Formula, Symmetry, expt., Functional, ΔE_f [eV atom⁻¹]
B1 cerium monosulfide, -, formation enthalpy -2.381 eV/atom (298 K), DFT-PBE, -2.1
D019 yttrium trialuminide, P6_3/mmc, "formation enthalpy -186 kJ/mol, or -0.481 eV per atom (give or take 0.019, at 298 K, by high-temperature Calvet calorimetry)", B3LYP, -0.5
filled skutterudite CeRu4Sb12, -, -, BLYP, -0.2
antifluorite magnesium germanide, Fm-3m, formation enthalpy -114 kJ/mol, optB88-vdW, -0.3
n = 2 Ruddlesden–Popper Sr3Ti2O7, -, -, SCAN, -3.4
copper zinc germanium selenide, I-4, -, optB88-vdW, -0.4
m-lanthanum vanadate, -, -, DFT-PBEsol, -3.1
barium copper sulfur fluoride, P4/nmm, -, DFT-r2SCAN, -2.3
delta-tantalum nitride, -, TaN (phase not stated): formation enthalpy -252.3 kJ/mol (298 K), vdW-DF-cx, -1.1
K3B6O10Br, R3m, -, DFT-PBE, -2.4
TiOBr, Pmmn, -, DFT-PBEsol, -2.2
Sr2CaWO6, P21/c, -, DFT-r2SCAN, -3.1
LaNi12B6, Cmc21, -, BEEF-vdW, -0.4
B2 ScAl, -, -, BEEF-vdW, -0.5
Na2Zn3(SeO3)4, C2/c, -, rev-vdW-DF2, -1.3
rocksalt lithium bromide, Fm-3m, formation enthalpy -350 kJ/mol (cubic), DFT-PBEsol, -1.6
Be2SiO4, R-3, formation enthalpy -2117 kJ/mol (298 K), rev-vdW-DF2, -2.9
calcite-type iron borate, R-3c, -, optB88-vdW, -2.0
skutterudite cobalt triantimonide, -, "formation enthalpy -66 kJ/mol (298 K, thermochemical tables)", HSE06+D3, -0.2
alpha-Bi2O3, P21/c, formation enthalpy -577 kJ/mol (298 K), revTPSS, -1.2
LiEuPSe4, Ama2, -, DFT-r2SCAN, -1.1
skutterudite CeRu4P12, -, -, BLYP, -0.6
B2 ScIr, Pm-3m, "formation enthalpy -179.4 kJ/mol (powder, direct synthesis calorimetry)", "PET-OMat (a learned potential that was trained on PBE), at its own relaxed structure and not DFT's", -1.0
orthorhombic divanadium carbide, -, V2C (phase not stated): formation enthalpy -147.4 kJ/mol, r2SCAN+D3, -0.6